Computed values

## wurtzite cadmium(II) telluride (P6₃mc, No. 186)
LDA results
volume: 33.6 Å³ per atom
expt.: CdTe (F-43m): volume 34.01 Å³/atom (diffraction)

## TaWCo₃Cu (R3m, No. 160), +0.5% biaxial strain in the (0001) plane
LDA results
strain normal to the (0001) plane: -0.393 %